First-principles data

TiNb3Se6 (space group P6322) was studied in DFT-r2SCAN, where its mean atomic volume equals 20.7 Å³ per atom.
La$_{6}$MgAg$_{5}$ (space group Immm) was studied in DFT-r2SCAN, where its mean atomic volume equals 28.2 Å³ per atom.
FeHCl$_{4}$ (space group P2$_{1}$/m) was studied in r²SCAN+U+rVV10, where its mean atomic volume equals 25.2 Å³ per atom.
Na3Pt9B5 (space group Cmcm) was studied in DFT-r2SCAN, where its mean atomic volume equals 14.2 Å³ per atom. As measured, it has a volume of 13.97 Å³/atom (diffraction).
Within DFT-r2SCAN, Cs$_{4}$NaHf$_{3}$H$_{2}$F$_{19}$ (space group P2$_{1}$/m) is found to have a mean atomic volume of 16.9 Å³ per atom.
SrAgIn (space group Imm2) was studied in DFT-r2SCAN, where its mean atomic volume equals 27.6 Å³ per atom.
Within r²SCAN+rVV10, La$_{2}$InTe (space group Cmcm) is found to have a mean atomic volume of 33.3 Å³ per atom.
Fr$_{2}$PoBr$_{4}$Cl$_{2}$ (space group I4/mmm) was studied in r²SCAN+rVV10, where its mean atomic volume equals 36.0 Å³ per atom.
RbUCl4 (space group C2/c) was studied in r²SCAN+U, where its mean atomic volume equals 32.3 Å³ per atom.
Within DFT-r2SCAN, K$_{2}$Ta$_{4}$O$_{11}$ (space group R$\bar{3}$c) is found to have a mean atomic volume of 12.4 Å³ per atom.
PbSn(PO$_{4}$)$_{2}$ (space group P2$_{1}$/c) was studied in DFT-r2SCAN, where its mean atomic volume equals 13.3 Å³ per atom.
Within r²SCAN+rVV10, C$_{19}$H$_{16}$N$_{2}$ (space group P$\bar{1}$) is found to have a mean atomic volume of 9.1 Å³ per atom.
LaGeO₃Cl (space group C2/m) was studied in DFT-r2SCAN, where its mean atomic volume equals 16.2 Å³ per atom.
Within r²SCAN+U, In$_{3}$NpF$_{7}$ (space group Cm) is found to have a mean atomic volume of 21.3 Å³ per atom.
Ca$_{3}$GaSn$_{12}$ (space group P4/mmm) was studied in DFT-r2SCAN, where its mean atomic volume equals 26.4 Å³ per atom.
Within DFT-r2SCAN, CaNiGaSi (space group R3m) is found to have a mean atomic volume of 18.4 Å³ per atom.
Within DFT-r2SCAN, Mg$_{2}$Ni$_{4}$Ga$_{3}$ (space group Cmce) is found to have a mean atomic volume of 13.9 Å³ per atom.
Within DFT-r2SCAN, Co$_{5}$Ni$_{4}$Pt (space group P1) is found to have a mean atomic volume of 11.2 Å³ per atom.
Within r²SCAN+rVV10, C$_{8}$H$_{6}$ClNO$_{4}$ (space group P$\bar{1}$) is found to have a mean atomic volume of 10.3 Å³ per atom. In the lab, it shows a volume of 11.35 Å³/atom (293 K, diffraction).
Sc$_{6}$CuGa$_{5}$ (space group Cmmm) was studied in DFT-r2SCAN, where its mean atomic volume equals 18.4 Å³ per atom.
Mn17S18 (space group R-3m) was studied in DFT-r2SCAN, where its mean atomic volume equals 17.2 Å³ per atom.
Nd$_{3}$NiGaS$_{7}$ (space group P6$_{3}$) was studied in DFT-r2SCAN, where its mean atomic volume equals 21.9 Å³ per atom.
pyrochlore Bi$_{2}$Ti$_{2}$O$_{7}$ was studied in DFT-r2SCAN, where its mean atomic volume equals 12.5 Å³ per atom.
Sc$_{5}$Au$_{6}$Al (space group Immm) was studied in DFT-r2SCAN, where its mean atomic volume equals 18.7 Å³ per atom.